According to PBEsol, PbZrO3 [P21/m] (uniaxial strain ∥ [010]: +2.4%) (remark: doubtful) has a hole effective mass (harmonic mean over directions) of 1.028 mₑ.

According to TPSSh, NaAg3HfS4 [P-42m] (remark: doubtful: it includes the strain energy of another functional's geometry) has an energy relative to the P-43m ordering of 143.3 meV atom⁻¹.

According to HSE06+D3, Hf2Zr2S7Se [P3m1] (uniaxial strain ∥ [0001]: +1%) has a mean lateral strain ε_lat of -0.024 %.

At the HSE06 level, Ba2AgLiTe2F2 [P-4m2] (+4.5% [001]/[100] shear strain) shows a calculated minimum direct band gap of 2.920 eV, an E(ε) − E(0) of 4.212 meV atom⁻¹ and a shearing stress of 1.197 GPa.

According to PBEsol, Y2SbTe [Fd-3m] has an average DOS within approximately ±0.4 eV of the Fermi level of 0.391 states/eV per atom and an energy relative to the R-3m ordering of -0.026 meV atom⁻¹.

At the LDA level, ilmenite-type ZnSnO3 shows an average volume per atom of 11.1 Å³ per atom.

According to PBEsol, FeIrAs [P-62m] has an average DOS within approximately ±0.2 eV of the Fermi level of 0.529 states/eV per atom, a spin polarization ratio near the Fermi energy of -57.62 %, a largest local magnetic moment (spin contribution) of 2.296 μ_B, an E_MCA (positive: easy axis, negative: easy plane) of 0.015 meV atom⁻¹, a K_u of 0.172 MJ/m³ and an orbital magnetic moment μ_L of the most magnetic species of 0.017 μ_B.

At the LDA level, ZrPt2SSe5 [P3m1] shows an average DOS within approximately ±0.2 eV of the Fermi level of 0.146 states/eV per atom.

According to PBEsol, Ta2Mn3Al [Cmmm] ((001) in-plane biaxial strain of -2.4%) has a maximum first-shell bond length around aluminum of 3.093 Å and an out-of-plane strain normal to (001) of 2.030 %.

According to PET-OMat-S (machine-learned potential), TiPt8 [I4/mmm] has an average volume per atom of 15.4 Å³ per atom. As measured, it has a volume of 14.96 Å³/atom (diffraction).

At the r²SCAN+rVV10 level, LaNiO6Br [P312] (remark: not the ground state; doubtful) shows a hole effective mass (harmonic mean over directions) of 4.051 mₑ.

According to PET-OMat-S (machine-learned potential), Mo3Ir2NiSi3 [P3m1] has a bulk elastic modulus of 183 GPa.